Simulation summary

MACE-MPA-0 (machine-learned potential) gives InHf4B2P (space group P-6m2) (remark: without LO-TO splitting) a highest zone-center phonon of 419 cm-1.

r²SCAN predicts that ordered Ge0.5Sn0.5S (space group C2/m) has a mean distance from the Ge site to its 6 nearest neighbours of 2.757 Å.

GGA-PBEsol gives Cu3Rh2IrMg6 (space group C2/m) (under 6 GPa pressure) a density of states within about 0.4 eV of the Fermi level of 0.322 states/eV per atom.

DD-r2SCANH gives ordered Mg0.625Cd0.125Zn0.25O (space group P4/mmm) (under 2.5 GPa pressure) a calculated band gap of 3.64 eV.

r²SCAN gives TiSi4C5 (space group P3m1) (remark: without LO-TO splitting) a highest zone-center phonon of 907 cm-1.

LDA gives CaAlF6 (space group Fm-3m) (-0.75% uniaxial strain along [111]) a volume of 15.6 Å³/atom.

GGA-PBEsol predicts that In3Pd2 (space group P-3m1) (under uniaxial strain of +2% in the [11-20] direction) has a volume of 19.8 Å³/atom.

PET-OMat-S (machine-learned potential) gives PbMg2SiP4 (space group I-4) a bulk modulus of 58 GPa.

LDA predicts that In4AsSb3 (space group Pmm2) (+2% biaxial strain in the (001) plane) has a volume of 32.7 Å³/atom.

HSE predicts that CdK2GeO4 (space group I-4) has a calculated smallest direct gap of 4.080 eV.

HSE gives K3HCl2 (space group P-3m1) (under uniaxial strain of -1.5% in the [11-20] direction) a calculated band gap of 4.67 eV.

r2SCAN+D3(BJ) predicts that TeSe2 (space group C2) (under 2 GPa pressure) has a volume of 26.4 Å³/atom.

r²SCAN gives ScInAuAl (space group Pmmm) (on the lattice of ScInGaAl) a lowest optical phonon at the zone centre (negative if imaginary) of 57.52 cm⁻¹.

r²SCAN gives SrRaSTe (space group R3m) (under uniaxial strain of +3% in the [0001] direction) a lowest optical phonon at the zone centre (negative if imaginary) of 64.04 cm⁻¹, a mean electronic relative permittivity of 4.875, a long-wavelength refractive index (mean over directions) of 2.208 and a birefringence (extraordinary less ordinary index) of 0.019.

r²SCAN gives ordered InAl0.5Ga0.5NSb (space group Pm) (remark: without LO-TO splitting) a highest zone-center phonon of 825 cm-1.

HISS gives In4NiIr (space group P4/mmm) (remark: without LO-TO splitting) a highest zone-center phonon of 182 cm-1.

GFN1-xTB (tight binding) predicts that CaF2-type NiSi2 (applied [110]–[001] shear of +2.25%) has an energy relative to the unstrained cell of 0.640 meV/atom and a shear stress of 0.522 GPa.

revM11 gives Ca2BaAs2 (space group P-3m1) (in the unit cell of BaCa2P2) a calculated smallest direct gap of 6.824 eV.

PET-MAD-S 1.6 (machine-learned potential) predicts that In4Cu2SbPTe4 (space group C222) (remark: without LO-TO splitting) has a highest zone-center phonon of 297 cm-1.

HSE predicts that CuPdIrTi (space group F-43m) has a formation energy of -0.60 eV/atom.

Experimentally, MgS (Fm-3m) has a volume of 17.61 Å³/atom (diffraction). r2SCAN+rVV10 predicts that MgS (space group F-43m) has a volume of 22.5 Å³/atom.

SCAN gives LaSb2O4I (space group P4/mmm) an electron effective mass of 0.21 m_e.

HSE predicts that BaAuIn2Si (space group I4mm) has a volume of 25.2 Å³/atom.

r²SCAN predicts that In2Au2ZrScMg2 (space group P-4m2) has a formation energy of -0.49 eV/atom.

HISS+SOC predicts that MgSe2 (space group Pnnm) (in the unit cell of MgTe2) has a calculated smallest direct gap of 2.063 eV.

In experiments on Pt3Si (I4/mcm), a = 5.46, c = 7.86 Å (U3Si type). In experiments on Pt3Si (phase not stated), the density is 17.549 g/cm³ (X-ray). r²SCAN predicts that Pt3Si (space group I4/mcm) has a density of 17.29 g/cm³, a mean distance to the nearest neighbour of 2.493 Å, a lattice constant a of 5.490 Å, a lattice constant c of 7.818 Å and a mean distance from the Si site to its 12 nearest neighbours of 2.769 Å.

r²SCAN predicts that Ti2MoAlN2 (space group Imm2) (at 8 GPa) has a lowest optical phonon at the zone centre (negative if imaginary) of 147.2 cm⁻¹.

HSE12 predicts that Ga3As2Sb (space group Cm) has a calculated band gap of 0.65 eV.

r²SCAN predicts that Sn7C (space group Cm) has a lowest optical phonon at the zone centre (negative if imaginary) of 24.28 cm⁻¹.

GGA-PBEsol gives BiYLa4O6 (space group C2/m) a density of states within about 0.4 eV of the Fermi level of 0.415 states/eV per atom and a highest zone-centre vibration of the computed cell of 448.2 cm⁻¹.

optB88-vdW gives CuNiCo (space group P3m1) a magnetic moment of 0.69 μB/atom.

LDA predicts that ordered W0.5Mo0.5O2 (space group Cmmm) has a calculated band gap of 0.00 eV.